We ran PET-OMat-S (machine-learned potential) on thallium bismuth sulfide (R-3m) (remark: without LO-TO splitting) and found that its ω_max(Γ) is 236 cm^-1.

When antiperovskite La₃InN (at 1 GPa) is calculated with DFT-PBE (remark: without LO-TO splitting), the ω_max(Γ) is 301 cm^-1.

When ordered Ge₀.₇₅Si₀.₂₅ (P3m1) (+0.75% biaxial strain in the (0001) plane) is calculated with DFT (LDA) (remark: without LO-TO splitting), the ω_max(Γ) is 403 cm^-1.

When BiIn3O6 (R3) is calculated with MACE-MPA-0 (machine-learned potential) (remark: without LO-TO splitting), the ω_max(Γ) is 543 cm^-1.

When InB₂P₃ (Imm2) is calculated with MACE-MPA-0 (machine-learned potential) (remark: without LO-TO splitting), the ω_max(Γ) is 486 cm^-1.

We ran DFT-PBEsol on CaMgZn4As4 (P2/m) (-1.2% biaxial strain in the (001) plane) (remark: without LO-TO splitting) and found that its ω_max(Γ) is 237 cm^-1.

When ordered GeTe₀.₇₅Se₀.₂₅ (Pm-3m) is calculated with SevenNet-0 (machine-learned potential) (remark: without LO-TO splitting), the ω_max(Γ) is 83 cm^-1.

When 2H-tungsten disulfide (P6₃/mmc) is calculated with DFT (LDA) (remark: without LO-TO splitting), the ω_max(Γ) is 443 cm^-1. Measurements on it find a highest zone-centre phonon of 438.3 cm⁻¹ (powder, 300 K, infrared reflectance).

When 3C-silicon carbide (F-43m) (-0.5% biaxial strain in the (111) plane) is calculated with PET-OMat-S (machine-learned potential) (remark: without LO-TO splitting), the ω_max(Γ) is 788 cm^-1. When unstrained SiC (3C (zinc blende), F-43m) is measured, the highest zone-centre phonon is 797.5 cm⁻¹ (292 K, FTIR reflectance).

We ran DFT-PBE on lutetium oxide (P-3m1) (on the lattice of La2O3) (remark: without LO-TO splitting) and found that its ω_max(Γ) is 412 cm^-1. Experiment gives unstrained Lu2O3 (Ia-3) a highest zone-centre phonon of 612 cm⁻¹ (Raman).

When ordered ZnSe₀.₄Te₀.₆ (Cm) is calculated with Stillinger-Weber (force field) (remark: without LO-TO splitting), the ω_max(Γ) is 315 cm^-1.

We ran DFT-PBE on cubic double perovskite Sr₂ZnMoO₆ (at 7.5 GPa) (remark: without LO-TO splitting) and found that its ω_max(Γ) is 847 cm^-1.

We ran PET-OMat-S (machine-learned potential) on Sr₃TiMoO₇ (I4mm) (remark: without LO-TO splitting) and found that its ω_max(Γ) is 624 cm^-1.

We ran Stillinger-Weber (force field) on wurtzite cadmium telluride (+1.6% biaxial strain in the (0001) plane, other dimensions held) (remark: without LO-TO splitting) and found that its ω_max(Γ) is 165 cm^-1. Experimentally, unstrained CdTe (F-43m) has a highest zone-centre phonon of 141 cm⁻¹ (Raman scattering).

When GeSi₅ (I-4m2) is calculated with GFN1-xTB (tight binding) (remark: without LO-TO splitting), the ω_max(Γ) is 440 cm^-1.

We ran revPBE on TiTaRu₂ (Fm-3m) (at 12 GPa) (remark: without LO-TO splitting) and found that its ω_max(Γ) is 235 cm^-1.

We ran MACE-MPA-0 (machine-learned potential) on PtGeAs (F-43m) (remark: without LO-TO splitting) and found that its ω_max(Γ) is 158 cm^-1.

We ran MACE-MPA-0 (machine-learned potential) on ScRe6Ge6 (P6/mmm) (remark: without LO-TO splitting) and found that its ω_max(Γ) is 273 cm^-1.

We ran DFT (r2SCAN) on ordered Ga₀.₅Al₀.₅Bi (P-4m2) (+2% uniaxial strain along [001]) (remark: without LO-TO splitting) and found that its ω_max(Γ) is 291 cm^-1.

We ran PBE+D3 on barium sulfide (P6₃/mmc) (+2.4% uniaxial strain along [1-100]) (remark: without LO-TO splitting) and found that its ω_max(Γ) is 227 cm^-1. Measurements on unstrained BaS (Fm-3m) find a highest zone-centre phonon of 150 cm⁻¹ (infrared reflection TO mode).

When ordered Sn₀.₁₂₅Si₀.₃₇₅Ge₀.₅ (P-43m) (+2% biaxial strain in the (001) plane, other dimensions held) is calculated with GFN1-xTB (tight binding) (remark: without LO-TO splitting), the ω_max(Γ) is 306 cm^-1.

When ordered In₀.₅Ga₀.₅Se (P-6m2) is calculated with PET-OMat-S+D3(BJ) (machine-learned potential) (remark: without LO-TO splitting), the ω_max(Γ) is 286 cm^-1.

When K₄ZnP₂ (R-3m) is calculated with SevenNet-l3i5 (machine-learned potential) (remark: without LO-TO splitting), the ω_max(Γ) is 345 cm^-1. When it is measured, the highest zone-centre phonon is 415 cm⁻¹ (powder, far-infrared absorption).

We ran DFT-PBEsol on ScCu₂ (P6/mmm) (at 3 GPa) (remark: without LO-TO splitting) and found that its ω_max(Γ) is 241 cm^-1.